How well do first-principles methods describe CuBC4N4 (P-43m)?

### Density
| source | value | notes |
|---|---|---|
| experiment | 1.94 g/cm³ | experimental density, not X-ray |
| experiment | 1.849 g/cm³ | from X-ray cell |
| r2SCAN meta-GGA | 1.9 g/cm³ | calculated |
| DFT (PBE) | 1.85 g/cm³ | calculated |
| optB86b-vdW | 1.88 g/cm³ | calculated |
| r2SCAN+rVV10 | 1.91 g/cm³ | calculated |
| rev-vdW-DF2 | 1.88 g/cm³ | calculated |
| HSE06 hybrid DFT | 1.839 g/cm³ | calculated |

### Lattice constant a
| source | value | notes |
|---|---|---|
| experiment | 5.431 Å | X-ray diffraction |
| DFT (PBEsol) | 5.37 Å | calculated |
| r2SCAN meta-GGA | 5.386 Å | calculated |
| HSE06 hybrid DFT | 5.441 Å | calculated |